* InScN2 in P3m1, #156: SevenNet-0 (machine-learned potential) shear modulus (Hill average) 43.26 GPa, Young's modulus (Hill average) 117.3 GPa, elastic constant C11 210.5 GPa, elastic constant C12 117.7 GPa, elastic constant C13 103.5 GPa, elastic constant C33 163.0 GPa
* WReO6 in P4/mmm: MACE-MPA-0 (machine-learned potential) shear modulus (Hill average) 115.7 GPa, Young's modulus (Hill average) 293.1 GPa, Poisson's ratio (Hill average) 0.267, longitudinal speed of sound in a polycrystal 7.257 km/s, transverse speed of sound in a polycrystal 4.092 km/s, elastic Debye temperature 562.3 K
* gallium oxide in R-3c, #167, constrained to the Al2O3 lattice: r2SCAN shear modulus (Hill average) 136.3 GPa, Young's modulus (Hill average) 366.9 GPa, elastic constant C11 611.8 GPa, elastic constant C12 340.3 GPa, elastic constant C13 291.0 GPa; vs experiment: Ga2O3 (R-3c): Young's modulus 283.4 GPa (film, (0001) face, nanoindentation); unstrained Ga2O3 (C2/m): shear modulus 79.9 GPa (single crystal, resonant ultrasound spectroscopy)
* PdNiS2 in Pmm2, #25: PET-OMat-S (machine-learned potential) shear modulus (Hill average) 19.65 GPa, Young's modulus (Hill average) 55.23 GPa, Poisson's ratio (Hill average) 0.405, longitudinal speed of sound in a polycrystal 4.772 km/s, transverse speed of sound in a polycrystal 1.903 km/s, elastic Debye temperature 247.0 K
* Cd4SSeTe2 in P3m1, #156: MACE-MPA-0 (machine-learned potential) shear modulus (Hill average) 12.61 GPa, Young's modulus (Hill average) 34.00 GPa, elastic constant C11 54.76 GPa, elastic constant C12 30.59 GPa, elastic constant C13 24.95 GPa, elastic constant C33 64.57 GPa
* 3C-gallium phosphide: PBEsol shear modulus (Hill average) 53.22 GPa, Young's modulus (Hill average) 132.0 GPa, elastic constant C11 134.4 GPa, elastic constant C12 59.58 GPa, elastic constant C44 67.40 GPa; vs experiment: shear modulus 56.5 GPa, Young's modulus 142 GPa, C11 141.2 GPa (single crystal, 300 K), C12 62.03 GPa, C44 70 GPa
* Sc2TaNbO8 in C2, #5: MACE-MPA-0 (machine-learned potential) shear modulus (Hill average) 44.20 GPa, Young's modulus (Hill average) 120.4 GPa, Poisson's ratio (Hill average) 0.362, longitudinal speed of sound in a polycrystal 5.851 km/s, transverse speed of sound in a polycrystal 2.723 km/s, elastic Debye temperature 405.4 K
* In5AlN6 in P31m, #157: PBEsol shear modulus (Hill average) 62.20 GPa, Young's modulus (Hill average) 163.3 GPa, elastic constant C11 235.3 GPa, elastic constant C12 110.7 GPa, elastic constant C13 92.47 GPa
* InAuAlAs3 in Cm: PET-OMat-S (machine-learned potential) shear modulus (Hill average) 8.34 GPa, Young's modulus (Hill average) 23.88 GPa, Poisson's ratio (Hill average) 0.432, longitudinal speed of sound in a polycrystal 3.411 km/s, transverse speed of sound in a polycrystal 1.179 km/s, elastic Debye temperature 134.7 K
* Fe5Ni in C2/m, #12: PET-OMat-S (machine-learned potential) shear modulus (Hill average) 66.14 GPa, Young's modulus (Hill average) 173.3 GPa, Poisson's ratio (Hill average) 0.310, longitudinal speed of sound in a polycrystal 5.454 km/s, transverse speed of sound in a polycrystal 2.861 km/s, elastic Debye temperature 421.2 K
* Pd3NiSi8 in Pmmm, #47: MACE-MPA-0 (machine-learned potential) shear modulus (Hill average) 19.14 GPa, Young's modulus (Hill average) 54.84 GPa, Poisson's ratio (Hill average) 0.433, longitudinal speed of sound in a polycrystal 5.520 km/s, transverse speed of sound in a polycrystal 1.897 km/s, elastic Debye temperature 256.6 K
* Zn2SeTe in P3m1, #156: PBE+rVV10L shear modulus (Hill average) 23.11 GPa, Young's modulus (Hill average) 60.29 GPa, elastic constant C11 83.95 GPa, elastic constant C12 38.45 GPa, elastic constant C13 29.25 GPa
* HgZn4S3Se2 in Cm, #8: PET-MAD-S 1.6 (machine-learned potential) shear modulus (Hill average) 27.09 GPa, Young's modulus (Hill average) 71.23 GPa, Poisson's ratio (Hill average) 0.315, longitudinal speed of sound in a polycrystal 4.306 km/s, transverse speed of sound in a polycrystal 2.239 km/s, elastic Debye temperature 266.2 K
* InGaAl2P4 in P3m1, #156: LDA shear modulus (Hill average) 43.08 GPa, Young's modulus (Hill average) 110.3 GPa, elastic constant C11 145.9 GPa, elastic constant C12 57.38 GPa, elastic constant C13 43.25 GPa
* TaZrSi2 in R-3m, #166: MACE-MPA-0 (machine-learned potential) shear modulus (Hill average) 76.92 GPa, Young's modulus (Hill average) 192.2 GPa, elastic constant C11 220.2 GPa, elastic constant C12 53.75 GPa, elastic constant C13 102.8 GPa, elastic constant C33 194.5 GPa
* InGa3AlN5 in Cm: SevenNet-l3i5+D3(BJ) (machine-learned potential) shear modulus (Hill average) 81.90 GPa, Young's modulus (Hill average) 211.1 GPa